crystal, symmetry, case, method, remark, result, lab value
ordered PtI₁.₂₅Br₀.₇₅, P1, -, r2SCAN+SOC, doubtful: it includes the strain energy of another functional's geometry, formation energy -0.3 eV/atom, -
Mg₄Cu₃Ga, P4/mmm, -, PBEsol, -, lowest optical phonon at the zone centre (negative if imaginary) 83.44 cm⁻¹; resistivity from phonons at 300 K (in the basal plane) 7.491 μΩ cm; resistivity from phonons at 300 K (along c) 8.525 μΩ cm; electron-phonon coupling constant λ 0.418; electrons' mean free path at 300 K 12.41 nm, -
Hf₂SnS₂Se₄, P3m1, uniaxially strained by +1% along [112̄0], r2SCAN+D3(BJ), -, lowest optical phonon at the zone centre (negative if imaginary) 17.19 cm⁻¹, -
wurtzite GaAs, P63mc, +6.75% shear strain between [0001] and [11-20], HISS, -, lowest optical phonon at the zone centre (negative if imaginary) 65.77 cm⁻¹, -
AlInGaBAs₄, Pm, under 6 GPa pressure, vdW-DF-C09, -, volume 20 Å³/atom, -
W₃RuN₄, P3m1, -, LDA (VWN), -, density of states within about 0.2 eV of the Fermi level 0.627 states/eV per atom, -
ordered Rb₀.₅Li₀.₅TlBr₀.₅Cl₁.₅, Pm, -, PBEsol, doubtful, hole mass (harmonic mean over directions) 1.513 m_e, -
Mn₅Fe, Cmmm, -, OFR2, doubtful, magnetic moment 0.0 μB/atom, -
Zn₂Ge₂Bi₃As, C2, -, PET-OMAD-S (machine-learned potential), -, shear modulus (Hill average) 18.08 GPa; Young's modulus (Hill average) 47.94 GPa; Poisson's ratio (Hill average) 0.326; longitudinal speed of sound in a polycrystal 3.142 km/s; transverse speed of sound in a polycrystal 1.598 km/s; elastic Debye temperature 174.2 K, -
ordered Si₀.₅Sn₀.₅, P6₃mc, under biaxial strain of -1% in the (0001) plane, LDA, without LO-TO splitting, highest zone-center phonon 365 cm-1, -
CdZn₅STe₂Se₃, Cm, -, rev-vdW-DF2, -, computed band gap 0.7 eV, -
Co2C, Pnnm, -2.4% uniaxial strain along [100], r2SCAN, without LO-TO splitting, highest zone-center phonon 703 cm-1, -
In₄Al₂AsSb₅, P3m1, -, HSE06, -, electron effective mass 0.05 m_e, -
HgSnZn₂Te₄, C2/m, -, PBEsol, -, lowest optical phonon at the zone centre (negative if imaginary) 35.72 cm⁻¹, -
MnSiO3, R-3, +1.6% biaxial strain in the (0001) plane, MACE-MPA-0 (machine-learned potential), -, volume 10 Å³/atom, unstrained MnSiO3 (P-1): volume 11.60 Å³/atom (diffraction)
ZrTa₃Al₂, Fmm2, same cell size and shape as ZrTa₃Ga₂, HISS, -, density of states within about 0.2 eV of the Fermi level 0.342 states/eV per atom, -
CeFeGe3, I4mm, at 7.5 GPa, SCAN+rVV10, -, volume 16 Å³/atom, -
indium(I) sulfide, P3̄m1, -, HSEsol+SOC, -, lowest optical phonon at the zone centre (negative if imaginary) 80.39 cm⁻¹, -
ordered Cd₀.₅Hg₀.₅Se₀.₂₅Te₀.₇₅, R3m, -, Stillinger-Weber (force field), without LO-TO splitting, highest zone-center phonon 219 cm-1, -
Ta₂SiP, P4mm, same cell size and shape as W₂SiP, rVV10, -, density of states within about 0.2 eV of the Fermi level 0.462 states/eV per atom; mean Fermi velocity 4.317 10⁵ m/s, -
BaAg₂SiTe₃Se, Cm, -, SevenNet-l3i5 (machine-learned potential), -, volume 32 Å³/atom, -
KYS₂, P3̄m1, -, PET-OMat-S+D3(BJ) (machine-learned potential), -, formation energy -2.0 eV/atom, -
ScCu₂Si₂, Fmmm, -, PET-OMat-S (machine-learned potential), -, highest zone-centre vibration of the computed cell 502.1 cm⁻¹, -
YAl₃N₄, I4̄2m, -, r2SCAN, -, density 3.889 g/cm³; mean distance to the nearest neighbour 1.948 Å; lattice constant a 4.676 Å; lattice constant c 8.819 Å; mean distance from the Al site to its 4 nearest neighbours 1.923 Å, -